We ran HSE06+D3 on SnCl3 (R-3, #148) and found that its calculated minimum vertical band gap is 3.991 eV.
We ran HSE on Cs4TlCl5 (I4, #79) and found that its calculated minimum vertical band gap is 5.260 eV.
When HfGeSi2O8 (Immm, #71) is calculated with PET-OMat-S (machine-learned potential), the mean atomic volume is 9.7 Å^3/atom.
We ran GAM on Tl2SnTe (I-42d, #122) and found that its calculated band gap E_g is 0.00 eV.
When unstrained CuInS2 (chalcopyrite, I-42d) is measured, the band gap is 1.55 eV (single crystal, 4.2 K, photoluminescence). When CuAu-ordered CuInS2 (P-4m2) (+1.5% biaxial strain in the (110) plane) is calculated with HSE, the calculated minimum vertical band gap is 1.137 eV, the ΔE vs. the undeformed cell is 2.078 meV per atom and the ⟨σ_∥⟩ (tension positive) is 1.019 GPa.
We ran HSEsol+SOC on CuBiOTe (P4/nmm, #129) (uniaxial strain ε = +1.5% along [100]) and found that its mean atomic volume is 19.0 Å^3/atom.
When Cu2CdGeTe4 (I-42m, #121) is calculated with r²SCAN (remark: without LO-TO splitting), the highest Γ-point phonon frequency is 222 1/cm.
When Mo2GeSn (R-3m) is calculated with PET-OMat-S (machine-learned potential), the E_form is 0.75 eV per atom.
When NbVN2 (P3m1) is calculated with HISS+SOC, the calculated band gap E_g is 0.00 eV.
We ran r²SCAN on BaRhIrGa2 (I-4m2) and found that its density of states within about 0.2 eV of the Fermi energy is 0.276 states/eV per atom, its Drude ħω_p (rms average over x, y and z) is 2.168 eV, its intraband plasma frequency ω_p (E ∥ ab) is 2.268 eV, its orientation-averaged ρλ product is 52.13 10⁻¹⁶ Ω m² and its ρ_0λ within the basal plane is 52.69 10⁻¹⁶ Ω m².
When Mg5SSeTe3 (R3m, #160) is calculated with r2SCAN+D3(BJ)-ATM, the CBM effective mass is 0.25 m₀.
We ran r²SCAN on Sr3LaY3O9 (R3, #146) and found that its lowest optical phonon frequency at Γ (imaginary shown as negative) is 63.02 1/cm, its ε_∞ (isotropic average) is 3.697, its polarization-averaged long-wavelength refractive index is 1.923 and its n_e − n_o is 0.018.